Calculated properties

formula  symmetry  system  method  remark  result  experiment
NbPt3  Pm-3m  +1% biaxial strain in the (001) plane  HSE06  -  volume 15.6 Å³ per atom  unstrained NbPt3 (P21/m): volume = 15.35 Å³/atom (diffraction)
ordered In$_{0.4}$Ga$_{0.6}$P$_{0.6}$As$_{0.4}$  R3m, no. 160  biaxial ε$_∥$ = +0.5%, (11$\bar{2}$0) plane  PBEsol  -  energy relative to the unstrained cell 0.527 meV/atom; mean in-plane stress, positive in tension 0.722 GPa  -
Mg6S5Se  C2/m  -  PBEsol  doubtful  electron effective mass 0.33 electron masses  -
ordered Cs$_{1.5}$Rb$_{0.5}$AuAs  Pm, no. 6  -  PBEsol  -  volume 34.3 Å³ per atom  -